Calculated properties

## MnGa2O4 (manganese gallate) (space group C2/m)
HSE results
remark: not the ground state
cell parameter a: 11.15 Å
unit-cell parameter b: 2.996 Å
c-axis lattice parameter: 4.991 Å
ρ: 5.685 g/cm^3
mean distance to the closest neighbouring atom: 1.936 Å
interaxial angle β in the conventional cell: 115.2 °

## ordered Hf0.5Ti4.5Ge3 (space group P312), aluminum substituting for germanium (AlGe), 1 in 12
r²SCAN results
cell parameter a: 7.609 Å
c-axis lattice parameter: 5.271 Å
mean dopant-site bond length (CN = 11): 2.791 Å
lattice volume change on a per-atom basis: 0.385 %

## Nb3W3Mo2 (space group Immm)
r²SCAN results
cell parameter a: 4.524 Å
unit-cell parameter b: 4.541 Å
c-axis lattice parameter: 12.83 Å

## ordered Sc1.5In0.5N (space group P6_3/mmc), arsenic substituting for nitrogen (AsN), 1 in 12
r²SCAN results
cell parameter a: 3.285 Å
c-axis lattice parameter: 20.16 Å
mean dopant-site bond length (CN = 6): 2.511 Å
lattice volume change on a per-atom basis: 3.736 %

## PbCdNa2O4 (space group P2/m)
r²SCAN results
cell parameter a: 5.773 Å
unit-cell parameter b: 3.335 Å
c-axis lattice parameter: 5.779 Å

## Heusler AlCo2Ti (space group Fm-3m), germanium substituting for aluminum (GeAl), 1 in 8
r²SCAN results
cell parameter a: 5.800 Å
mean dopant-site bond length (CN = 8): 2.511 Å
lattice volume change on a per-atom basis: 0.066 %

## IrTi4Zr (space group C2/m), hafnium substituting for titanium (HfTi) (13-fold site), 1 in 24
r²SCAN results
cell parameter a: 9.826 Å
unit-cell parameter b: 4.542 Å
c-axis lattice parameter: 5.594 Å
mean dopant-site bond length (CN = 13): 3.010 Å
lattice volume change on a per-atom basis: 0.810 %

## Sc3SbSe2 (space group C2/c), S substituting for Se (site 1 of 2), 1 in 12
r²SCAN results
cell parameter a: 6.858 Å
unit-cell parameter b: 11.89 Å
c-axis lattice parameter: 6.845 Å
mean dopant-site bond length (CN = 6): 2.572 Å
lattice volume change on a per-atom basis: -0.479 %

## Zn4Cd4S3Se5 (space group P3m1), magnesium substituting for zinc (MgZn) (site 2 of 4), 1 in 12
r²SCAN results
cell parameter a: 4.096 Å
c-axis lattice parameter: 27.10 Å
mean dopant-site bond length (CN = 4): 2.572 Å
lattice volume change on a per-atom basis: 0.648 %

## Cs2NaScH6 (space group Fm-3m)
HSE results
cell parameter a: 9.018 Å
ρ: 3.078 g/cm^3
mean distance to the closest neighbouring atom: 2.302 Å
shortest interatomic distance: 2.020 Å

## B20 nickel monosilicide, gallium substituting for silicon (GaSi), 25% Ga
r²SCAN results
cell parameter a: 4.492 Å
mean dopant-site bond length (CN = 7): 2.435 Å
lattice volume change on a per-atom basis: 1.808 %

## Sn8Ge2S9Se (space group P1)
GGA-PBEsol results
cell parameter a: 4.014 Å
unit-cell parameter b: 6.992 Å
c-axis lattice parameter: 16.59 Å

## Ag3Cu (space group P-6m2), Ni substituting for Cu, 1 in 9
r²SCAN results
remark: doubtful: the k-mesh, or the interpolation on it, may be too coarse
cell parameter a: 2.827 Å
c-axis lattice parameter: 9.204 Å

## RuMo2Se4 (space group P-1), tungsten substituting for molybdenum (WMo) (site 1 of 2), 1 in 8
r²SCAN results
cell parameter a: 6.707 Å
unit-cell parameter b: 6.705 Å
c-axis lattice parameter: 6.818 Å
mean dopant-site bond length (CN = 9): 2.616 Å
lattice volume change on a per-atom basis: -0.027 %

## AlNaRb2H6 (space group Fm-3m), germanium substituting for aluminum (GeAl), 1 in 4
r²SCAN results
cell parameter a: 8.338 Å
mean dopant-site bond length (CN = 6): 1.776 Å
lattice volume change on a per-atom basis: 2.350 %

## HgRh3La2 (space group R-3m)
r²SCAN results
cell parameter a: 5.692 Å
c-axis lattice parameter: 12.92 Å
ρ: 10.82 g/cm^3
mean distance to the closest neighbouring atom: 2.846 Å
mean Rh–neighbor distance (12 nearest neighbors): 3.017 Å

## AuAs2F12 (space group P-1), oxygen substituting for fluorine (OF) (site 5 of 6), 1 in 24
r²SCAN+D3(BJ) results
cell parameter a: 5.133 Å
unit-cell parameter b: 5.089 Å
c-axis lattice parameter: 8.381 Å
average distance from the dopant site to its nearest neighbor: 1.794 Å
lattice volume change on a per-atom basis: -1.514 %

## CsB2TaO6 (space group Pmn21)
HSE results
cell parameter a: 7.590 Å
unit-cell parameter b: 3.926 Å
c-axis lattice parameter: 9.835 Å
experiment: a = 7.548, b = 3.906, c = 9.771 Å (diffraction, on the paper's own axes)

## Sn2NiAuPd (space group P3m1), antimony substituting for tin (SbSn) (next to 3 Ni and 3 Pd), 1 in 12
r²SCAN results
cell parameter a: 4.382 Å
c-axis lattice parameter: 10.98 Å
mean dopant-site bond length (CN = 6): 2.620 Å
lattice volume change on a per-atom basis: 0.226 %

## Sb4Te2Se (space group C2/m), bromine substituting for tellurium (BrTe) (site 1 of 2), 1 in 12
r²SCAN+D3(BJ) results
cell parameter a: 7.361 Å
unit-cell parameter b: 4.270 Å
c-axis lattice parameter: 27.69 Å
mean dopant-site bond length (CN = 3): 3.094 Å
lattice volume change on a per-atom basis: 0.198 %

## Zn3Zr2Hf (space group P4/mmm)
r²SCAN results
cell parameter a: 3.305 Å
c-axis lattice parameter: 9.943 Å

## Sr2Zr3O8 (space group C2/m), Sc substituting for Zr (site 2 of 2), 1 in 6
r²SCAN results
cell parameter a: 11.89 Å
unit-cell parameter b: 6.544 Å
c-axis lattice parameter: 5.500 Å
mean dopant-site bond length (CN = 6): 2.131 Å
lattice volume change on a per-atom basis: -0.295 %

## ordered Mg0.25Cd0.75Se (space group P-43m), bismuth substituting for selenium (BiSe), 1 in 16
r²SCAN results
cell parameter a: 6.124 Å
mean dopant-site bond length (CN = 4): 2.824 Å
lattice volume change on a per-atom basis: 1.876 %

## D019 Co3Mo
GGA-PBEsol results
cell parameter a: 5.039 Å
c-axis lattice parameter: 4.030 Å
experiment: a = 5.13, c = 4.119 Å (κ, MgCd3 type)

## In4AgMg5 (space group P4/mmm)
r²SCAN results
cell parameter a: 3.282 Å
c-axis lattice parameter: 20.26 Å

## Ti2Rh6B (space group Fm-3m), Nb substituting for Ti, 1 in 8
r²SCAN results
cell parameter a: 7.845 Å
mean dopant-site bond length (CN = 12): 2.774 Å
lattice volume change on a per-atom basis: 0.394 %

## Y3Mn3S8 (space group R-3m)
GGA-PBEsol results
remark: not the ground state
cell parameter a: 7.630 Å
c-axis lattice parameter: 18.28 Å

## Cu6Pt (space group R-3m)
r²SCAN results
cell parameter a: 4.086 Å
c-axis lattice parameter: 17.61 Å
ρ: 11.28 g/cm^3
mean distance to the closest neighbouring atom: 2.440 Å
shortest interatomic distance: 2.401 Å

## Au2Nb (space group P6/mmm), titanium substituting for niobium (TiNb), 1 in 9
r²SCAN results
cell parameter a: 4.659 Å
c-axis lattice parameter: 2.740 Å
mean dopant-site bond length (CN = 14): 2.981 Å
lattice volume change on a per-atom basis: -0.222 %

## Sn2CuPd (space group P-3m1)
r²SCAN results
cell parameter a: 4.096 Å
c-axis lattice parameter: 5.321 Å
ρ: 8.750 g/cm^3
mean distance to the closest neighbouring atom: 2.677 Å
shortest interatomic distance: 2.661 Å

## Ti2ZrGeO8 (space group Cmm2)
HSE results
cell parameter a: 6.467 Å
unit-cell parameter b: 6.559 Å
c-axis lattice parameter: 6.027 Å
ρ: 5.035 g/cm^3
mean distance to the closest neighbouring atom: 1.929 Å
shortest interatomic distance: 1.902 Å

## Zn3STe2 (space group P6_3mc)
HSE results
cell parameter a: 4.178 Å
c-axis lattice parameter: 20.57 Å